Simulation summary

InNb₂O₆ [C2/m] by OFR2 (remark: doubtful: it includes the strain energy of another functional's geometry) => energy of formation -2.4 eV per atom
PdWNb₆ [I4/mmm] by SevenNet-0 (machine-learned potential) => bulk modulus 200 GPa
Fe₄Lu₃Ge₄ [Immm] by DFT-PBE => largest spin moment on one atom 1.950 μB
C₁₂H₁₄N₄O₂ [P2₁/c] by HSE06+D3 => lattice constant a 8.300 Å, lattice constant b 8.322 Å, lattice constant c 9.420 Å, density 1.452 g/cm³, mean distance to the nearest neighbour 1.149 Å, β of the conventional cell 120.1 ° [measured: a = 8.165, b = 8.7 Å (288 K, X-ray diffraction, on the paper's own axes)]
Ag3AuSe6 [P-1] by DFT-PBEsol => density of states within about 0.2 eV of the Fermi level 0.468 states/eV per atom
Sc3S4 [C2/m] by PET-OMat-S (machine-learned potential) (remark: without LO-TO splitting) => top optical phonon 335 cm⁻¹
Ga₃InSbAs₃ [P3m1] by PET-OMat-S (machine-learned potential) (remark: without LO-TO splitting) => top optical phonon 241 cm⁻¹
GaInMo₂O₈ [Imm2], strained +4.5% in shear between [001] and [010] by DFT-r2SCAN => mean distance to the nearest neighbour 1.958 Å, shortest distance from Mo to its first shell of neighbours 1.858 Å, longest distance from Mo to its first shell of neighbours 2.048 Å
Co₄Y₂Si₃P [P4mm], opposite spins on successive (100) layers by SOGGA => volume 14 Å³ per atom
MoBi₂O₆ [I4̄2m] by DFT-HSE06 => computed band gap 3.9 eV [measured: MoBi2O6 (Pca21): band gap 2.7 eV (approximate value)]
Zn₆PdNiRh₄ [I4/mmm] by SG4 => volume 13 Å³ per atom
SO₂ (sulfur(IV) oxide) [Ima2] by DFT-r2SCAN => volume 22 Å³ per atom [measured: SO2 (Aea2): volume 18.45 Å³/atom (143 K, diffraction)]
InTi₄As₃ [P6₃/mmc], +3% biaxial strain parallel to (112̄0) by HSE12 => computed band gap 0.0 eV
Au₂RbPSe₄ [I222], +0.75% biaxial strain parallel to (001) by DD-r2SCANH+SOC => computed band gap 2.7 eV
GaScY₆N₈ [P2/m] by DFT-r2SCAN => hole mass (harmonic mean over directions) 0.421 m_e
RhSn4 [P3121], -1% biaxial strain in the (11-20) plane by DFT-HSE06 => computed band gap 0.0 eV